Within DD-RSH-CAM with spin-orbit coupling, rhombohedral cesium tribromogermanate (R3m) (on the r2SCAN+rVV10 structure) is found to have a calculated least direct gap of 1.98 eV. Within MS2, 2MC-Sb$_{5}$O$_{7}$I is found to have a calculated least direct gap of 2.73 eV. Experiment gives it an optical gap of 3.3 eV (2MC, single crystal, 298 K, optical absorption edge). chalcopyrite zinc germanium diarsenide (on the r2SCAN structure) was studied in QSGW, where its calculated least direct gap equals 1.29 eV. In the lab, it shows a band gap of 1.15 eV. Within HSE06+D3, ThOTe (P4/nmm) is found to have a calculated least direct gap of 0.54 eV. Experiment gives it an optical gap of 1.45 eV (at an unstated temperature, by optical absorption, on a single crystal). BiCuOSe (P4/nmm) was studied in DFT-PBEsol, where its calculated least direct gap equals 0.38 eV. orthorhombic divanadium pentoxide (Pmmn) (on the r2SCAN+rVV10 structure) was studied in CAM-B3LYP, where its calculated least direct gap equals 6.79 eV. Experimentally, V2O5 (Pmmn) has a smallest direct gap of 2.3 eV (powder, diffuse reflectance). Within DFT-PBE, Pb2O3 (P21/c) is found to have a calculated least direct gap of 1.15 eV. Within evGW0, alpha-iron tetraphosphide (on the r2SCAN structure) is found to have a calculated least direct gap of 1.26 eV. In experiments on FeP4 (P21/c), the band gap is 0.32 eV (monoclinic, 300 K, thermal gap, twice the resistivity activation energy, resistivity vs temperature). B2 caesium auride was studied in B3LYP, where its calculated least direct gap equals 2.84 eV. gamma-copper monoiodide (F$\bar{4}$3m) was studied in DFT-HSE06, where its calculated least direct gap equals 2.60 eV. In experiments on it, the band gap is 2.95 eV (298 K). Within r²SCAN+rVV10, CoF2 (P42/mnm) is found to have a calculated least direct gap of 1.77 eV. CaFe2O4-type strontium indium oxide (on the r2SCAN structure) was studied in G0W0 from r²SCAN, plus r²SCAN's shift by spin-orbit coupling, where its calculated least direct gap equals 3.91 eV. Experimentally, it has a band gap of 3.67 eV (orthorhombic, powder, diffuse reflectance). Within B3LYP, mixed-valence perovskite CsAuBr3 is found to have a calculated least direct gap of 2.03 eV. Measurements on CsAuBr3 (I4/mmm) find a band gap of 1.6 eV. orthorhombic Ba1 Hg1 S2 (Pmc2$_{1}$) was studied in PBE0, where its calculated least direct gap equals 2.70 eV. Within r²SCAN+D3, LiAl(PO4)(OH) (P-1) is found to have a calculated least direct gap of 6.89 eV. Within HISS, crednerite CuMnO$_{2}$ (on the r2SCAN+U structure) is found to have a calculated least direct gap of 3.00 eV.